{"compound": "Mg₂C", "space_group": "Fm-3m", "method": "MACE-MPA-0 (machine-learned potential)", "remark": "without LO-TO splitting", "top optical phonon [cm-1]": 304}
{"compound": "AgAlTe₂", "space_group": "Pm", "system": "+3% uniaxial strain along [100]", "method": "PET-OMat-S (machine-learned potential)", "energy relative to the unstrained cell [meV/atom]": 2.128, "uniaxial stress, positive in tension [GPa]": 0.845}
{"compound": "AgAuSe", "space_group": "Cmcm", "method": "optB88-vdW", "remark": "doubtful: it relaxed to a cell whose proportions differ from the given one's by over 8%", "shear modulus (Hill average) [GPa]": 14.62, "Young's modulus (Hill average) [GPa]": 39.80, "Poisson's ratio (Hill average)": 0.362, "longitudinal speed of sound in a polycrystal [km/s]": 2.649, "transverse speed of sound in a polycrystal [km/s]": 1.233, "elastic Debye temperature [K]": 147.3}
{"compound": "AgAu₂N", "space_group": "P4/mmm", "system": "-1% biaxial strain in the (001) plane", "method": "HSE06+D3(BJ)", "calculated band gap [eV]": 0.53}
{"compound": "Cd₄S₂SeTe", "space_group": "Pm", "method": "GGA-PBE", "mean electron mass [m_e]": 0.08}
{"compound": "Ta3Si5C8", "space_group": "P-4", "method": "DFT-LDA", "volume [Å³/atom]": 11.6}
{"compound": "Li₂PdIn", "space_group": "F-43m", "method": "PW91", "volume [Å³/atom]": 16.7}
{"compound": "rock-salt SrO", "space_group": "Fm-3m", "method": "HSE06 hybrid DFT", "calculated smallest direct gap [eV]": 4.880, "experiment": "smallest direct gap = 5.79 eV (at X, at an unstated temperature, by optical measurements, on a single crystal)"}